HSE06 run on TaN (I4_1md) finished: computed smallest direct gap = 1.415 eV
HSE06@PBE run on MgTe (P6_3/mmc), at 8 GPa finished: computed smallest direct gap = 1.368 eV; vs lab value: MgTe (F-43m) at ambient pressure: band gap = 3.6 eV
HSEsol run on monoclinic NiP2 finished: computed smallest direct gap = 1.486 eV; vs lab value: optical gap = 0.73 eV (300 K, direct)
HSE06 run on hexagonal ZnTe (P6_3mc) finished: computed smallest direct gap = 2.294 eV; vs lab value: ZnTe (P63mc): band gap = 2.3 eV (nanostructure, micro-photoluminescence of single nanowires at room temperature)
PBE run on TaVO5 (I4mm) finished: computed smallest direct gap = 0.215 eV
GW (G₀W₀@PBE) run on wurtzite SnC finished: computed smallest direct gap = 1.526 eV
HSE06 run on ordered In0.25Al0.75N (P3m1) finished: computed smallest direct gap = 2.546 eV
HSEsol run on NbVLi2O6 (R3), at the lattice parameters of Li2TaNbO6 finished: computed smallest direct gap = 4.036 eV
r²SCAN0 run on TiSnPb2O6 (Fm-3m), -1.5% biaxial strain parallel to (001) finished: computed smallest direct gap = 5.233 eV
HSE06@PBE run on ordered Sb2Se1.5Te1.5, two-dimensional (2D) nanosheet, ε_biax = -3% in plane finished: computed smallest direct gap = 0.833 eV
TASK run on ordered In0.25Al0.75Sb (Pmm2), -1.5% biaxial strain parallel to (100) finished: computed smallest direct gap = 1.901 eV
PBEsol+SOC run on ReVS4, two-dimensional (2D) nanosheet, at the lattice parameters of MoReS4 finished: computed smallest direct gap = 0.964 eV
optB88-vdW run on κ-Al2O3 finished: computed smallest direct gap = 4.925 eV; vs lab value: Al2O3 (α (sapphire), R-3c): band gap = 8.8 eV
HSE06@PBE run on HfGeSi2O8 (I-4m2) finished: computed smallest direct gap = 3.267 eV
PBE0 run on InZnScO4 (R3m), -2.4% [11-20] uniaxial strain, lateral dimensions fixed finished: computed smallest direct gap = 4.283 eV
PBEsol run on Sn3GeO8 (Immm) finished: computed smallest direct gap = 0.567 eV